Simulation summary

Li2PtF6 in P42/mnm, +1% biaxial strain in the (001) plane | GGA-PBEsol | unit-cell edge length a 4.682 Å | lattice constant c 9.113 Å | mass density 5.369 g cm⁻³ | mean nearest-neighbour distance 1.966 Å | shortest Pt nearest-neighbour distance 1.952 Å | longest Pt bond length in the first coordination shell 1.952 Å; vs expt.: unstrained Li2PtF6 (Na2SnF6 type, P21/c): density 5.41 g/cm³ (X-ray); unstrained Li2PtF6 (trirutile, P42/mnm): a = 4.65, c = 9.14 Å
zinc blende Si$_{0.5}$Ge$_{0.5}$ in No. 216 | HSE | computed energy gap 1.09 eV; vs expt.: Si0.5Ge0.5 (alloy, amorphous): optical gap 1.43 eV (film, hydrogenated a-Si,Ge:H, about 50 at.% Ge, magnetron sputtered, Tauc plot)
AlAsO$_{4}$ in No. 82, -0.8% biaxial strain in the (001) plane | HSE06@PBE | computed direct band gap 6.399 eV
BAlN$_{2}$ in No. 5 | HSE06@PBE | computed direct band gap 4.025 eV
HfVO$_{4}$ in No. 65, +1.6% uniaxial strain along [100] | GGA-PBE | N(E) within ~0.2 eV of E$_{F}$ 0.571 states/eV per atom | degree of spin polarisation around E$_{F}$ 100 % | largest local spin magnetic moment μ$_{spin}$ 1.052 Bohr magnetons | strain-induced change in total energy 3.216 meV/atom | axial stress under uniaxial loading (tensile positive) 4.761 GPa
MoN in No. 194, -4.5% uniaxial strain along [0001], other dimensions held | GGA-PBE (remark: doubtful) | strain-induced change in total energy 52.61 meV/atom
GaInO$_{3}$ in No. 155, -0.75% uniaxial strain along [0001] | GGA-PBEsol (remark: doubtful) | hole eff. mass (directional harmonic avg.) 2.499 m_0
Zr$_{2}$CoAg in No. 38, -1.5% biaxial strain in the (010) plane, other dimensions held | LDA | computed energy gap 0.00 eV
H-LaBO$_{3}$, +2% uniaxial strain along [001], other dimensions held | HSE | computed direct band gap 6.476 eV
Bi$_{2}$As$_{4}$SeTe$_{8}$ in No. 8, on the lattice of Bi2Sb4SeTe8 | r2SCAN+D3(BJ) | hole eff. mass (directional harmonic avg.) 0.494 m_0
ferroelectric orthorhombic HfO$_{2}$, +1.5% biaxial strain in the (001) plane | CHGNet 0.3.0 (machine-learned potential) | volume 11.6 A^3/atom; vs expt.: unstrained HfO2 (P21/c): volume 11.53 Å³/atom (diffraction)
BaSrTi2O6 in P4/mmm | r²SCAN | E$_{form}$ -3.43 eV per atom
Mn₂SeSO₈ in Amm2, No. 38, biaxial ε_∥ = -1%, (001) plane | r²SCAN | volume 12.4 A^3/atom
CsCl-type VRu | GGA-PBE | N(E) within ~0.2 eV of E$_{F}$ 1.632 states/eV per atom | Fermi velocity averaged over the Fermi surface 2.982 10⁵ m/s
Hf$_{4}$Pt$_{3}$NiGe$_{4}$ in No. 160, on the lattice of Ti4Pt3NiGe4 | GGA-PBEsol | conduction-band effective mass 1.12 m_0
Ga4TeSe2S in P3m1, -3% biaxial strain in the (0001) plane | PBE+D3(BJ) | strain-induced change in total energy 16.54 meV/atom | mean in-plane stress (negative in compression) -3.608 GPa
Hf3V2Te10 in P-3m1 | PBE+D3(BJ) (remark: doubtful: the average over energy may be far from the value at the Fermi level itself, and can even change the other way) | N(E) within ~0.4 eV of E$_{F}$ 0.522 states/eV per atom
willemite-II Si$_{3}$N$_{4}$ | r2SCAN+D4 | computed energy gap 4.72 eV; vs expt.: Si3N4 (amorphous): band gap 5.0 eV (298 K)
TaNbC2 in Pmm2 | PET-OMat-S (machine-learned potential) | K$_{0}$ 269 GPa
Na3Cr3GeO8 in P2/m, -2% uniaxial strain along [010] | PET-OMat-S (machine-learned potential) | strain-induced change in total energy 3.780 meV/atom | axial stress under uniaxial loading (tensile positive) -5.359 GPa
TaNiGe2 in I4/mmm | GGA-PBE (remark: doubtful: it includes the strain energy of another functional's geometry) | E$_{form}$ 0.07 eV per atom
Fe$_{3}$Co$_{2}$Mn in No. 164 | GGA-PBEsol | N(E) within ~0.2 eV of E$_{F}$ 0.980 states/eV per atom | degree of spin polarisation around E$_{F}$ 28.82 % | largest local spin magnetic moment μ$_{spin}$ 2.593 Bohr magnetons
Li$_{2}$Fe$_{3}$TeO$_{8}$ in No. 186, at 4.5 GPa | GGA-PBE | unit-cell edge length a 5.838 Å | lattice constant c 9.829 Å | mass density 5.004 g cm⁻³ | mean nearest-neighbour distance 1.928 Å | shortest O nearest-neighbour distance 1.826 Å | longest O bond length in the first coordination shell 2.079 Å
SnSeS in No. 1, -0.5% biaxial strain in the (001) plane | PBE+D3(BJ) | hole eff. mass (directional harmonic avg.) 0.640 m_0 | strain-induced change in total energy 0.490 meV/atom | mean in-plane stress (negative in compression) -0.647 GPa